Computed values

WC run on ScAlN2 (space group P4/mmm), +0.8% biaxial strain in the (110) plane finished: directional harmonic mean hole mass ⟨1/mh*⟩⁻¹ = 0.276 mₑ
optB88-vdW run on Cu3Au-type Ag3Au (remark: without LO-TO splitting) finished: top zone-centre optical mode = 166 1/cm
PET-OMat-S (machine-learned potential) run on Cu2O (space group Pn-3m), +2% uniaxial strain along [111] finished: V/N = 13.1 Å3/atom [measured: unstrained Cu2O (Pn-3m): volume = 12.96 Å³/atom (diffraction)]
MACE-MPA-0 (machine-learned potential) run on Ga2TaNbN4 (space group P3m1), ordered, space group P3m1, 20% unlike pairs finished: energy per atom referenced to the P-6m2-ordered phase with 40% unlike pairs = 45.22 meV per atom